At the OFR2 level, Al2Fe7 in No. 164 shows a magnetization M of 1.68 Bohr magnetons per atom.
According to DFT-HSE06, CoRh3 in No. 221 has a formation energy per atom of -0.10 eV/atom.
According to DFT (LDA), 1T-VSe2 in No. 164 ([1-100]–[11-20] shear strain: +3%) has an average DOS within approximately ±0.2 eV of the Fermi level of 0.739 states/eV per atom, an average electron speed at the Fermi level of 3.263 10⁵ m/s, a spin polarization P close to the Fermi level of 0.86 % and a largest atomic spin magnetic moment of 0.148 μB.
According to DFT-r2SCAN, HgCdSe2 in No. 8 has an a-axis length of 16.09 Å, a unit-cell parameter b of 4.360 Å, a cell length c of 7.531 Å, a mass density of 6.691 g/cm^3, an average nearest-neighbor distance ⟨dNN⟩ of 2.661 Å and a β (conventional cell) of 117.8 degrees.
At the DFT-HSE06 level, CaSrS2 in No. 166 ((10-10) plane strained biaxially by +2%) shows a calculated minimum direct energy gap of 4.110 eV.
According to DFT-r2SCAN, Sn2LiNa3O6 in No. 1 (remark: doubtful: the cell and its end members may not have kept one structure) has a ΔE_mix vs. C2/c Na2SnO3 and C2/c Li2SnO3 of 17.41 meV/atom.
At the DFT-PBEsol level, HfZrO4 in Pmn21 (-3% uniaxial strain along [100]) shows an average volume per atom of 9.7 A^3/atom.
According to GW (G₀W₀@PBE), Au2BaP4 in No. 70 (remark: doubtful: the k-points may have missed a band edge, or a crossing of bands) has a calculated electronic band gap of 0.69 eV.
At the optB88-vdW level, AgAu4Hf in No. 12 (remark: doubtful: the cell's symmetry or starting geometry may have kept it from a lower structure) shows an average DOS within approximately ±0.2 eV of the Fermi level of 0.509 states/eV per atom.
At the revTPSS level, AlIn5N6 in No. 157 (remark: doubtful: it includes the strain energy of another functional's geometry) shows a formation energy per atom of -0.13 eV/atom.
According to AM05, In2Ir2B in No. 71 (under an applied pressure of 4.5 GPa) has an average DOS within approximately ±0.2 eV of the Fermi level of 0.318 states/eV per atom.
According to DFT-r2SCAN, ZnNiPtAg in No. 119 has a mass density of 12.63 g/cm^3, an average nearest-neighbor distance ⟨dNN⟩ of 2.707 Å, an a-axis length of 3.831 Å, a cell length c of 7.651 Å and an average distance from the Ag site to its 12 nearest neighbors of 2.708 Å.
At the TM level, β-WB in No. 63 shows an average volume per atom of 10.3 A^3/atom. In experiments on WB (I41/amd), the volume is 10.27 Å³/atom (diffraction).
According to DFT-r2SCAN, GaScMgS4 in No. 74 (in the unit cell of MgScInS4) has an average nearest-neighbor distance ⟨dNN⟩ of 2.442 Å and an average distance from the Ga site to its 4 nearest neighbors of 2.375 Å.
At the r2SCAN+D3(BJ) level, Ag2ZnSiS4 in No. 31 shows an electron effective mass of 0.23 mₑ.
At the r2SCAN0+SOC level, NaIBr6 in No. 148 shows an average volume per atom of 33.1 A^3/atom.